First-principles data

Crystal	Symmetry	System	Theory	Remark	Result	experiment
Na2Li4CdCl8	I4/mmm	-	DFT-PBE	doubtful	hole mass (harmonic mean over directions) 1.794 m_e	-
Rb4B4Se5S7	P1	-	DFT-r2SCAN	-	volume 25.3 Å³ per atom	-
SnZrS2Se2	Cm	sheet, 1 layer	rev-vdW-DF2	-	density of states within about 0.2 eV of the Fermi level 0.152 states/eV per atom	-
HfBaTe3	Pnma	(100) facet, 12.0 Å film	PET-OMat-S (machine-learned potential)	-	surface energy 0.30 J/m²	-
AlGaNP	P2221	-	PET-OMAD-S (machine-learned potential)	-	bulk modulus 118 GPa	-
Ga2TeSe	Cm	sheet, 1 layer	PET-OMat-S+D3(BJ) (machine-learned potential)	-	cleavage energy 0.30 J/m²	-
Al2NiO4	Fddd	neutral nickel vacancy, 28-atom cell	rev-vdW-DF2	-	density of states within about 0.4 eV of the Fermi level 0.308 states/eV per atom; spin polarisation near the Fermi level -73.38 %; net spin moment of the cell 8.021 μB; largest spin moment on one atom 1.804 μB	-
wurtzite GaN	P63mc	-	WC	doubtful: it includes the strain energy of another functional's geometry	formation energy -0.73 eV per atom	formation enthalpy -100 kJ/mol
SnSiO4	Cmmm	(010) facet, 12.9 Å film	DFT-PBEsol	-	ionization energy 7.32 eV	-
Sn3GeSi2N8	Pm	neutral tin vacancy (site 2 of 3), 28-atom cell	DFT-PBEsol	doubtful	largest spin moment on one atom 0.540 μB	-
PdAu	-	(11-20) film, about 8 Å thick, with Zn for the outermost Au	DFT-PBEsol	-	density of states within about 0.2 eV of the Fermi level 0.561 states/eV per atom	-
rutile MoO2	P42/mnm	(001) facet, 7.9 Å film	DFT-PBE	doubtful: the cells may differ in a second way, such as a distortion that only some of them made, so their differences needn't come from the stated change	magnetic moment 0.00 μB per atom	-
InSc3N4	I4/mmm	neutral scandium-on-indium antisite, 32-atom cell, from the pure elements	DFT-r2SCAN	-	formation energy -4.81 eV	-
Ti3Zn2O8	R-3m	(0001) facet, 4.7 Å film	DFT (LDA)	-	ionization energy 6.83 eV	-
CSi3	R3m	(11-20) facet, 8.2 Å film	DFT (LDA)	-	work function 4.86 eV	-
AlBN2	R3m	(11-20) facet, 5.7 Å film	rSCAN	-	ionization energy 5.57 eV	-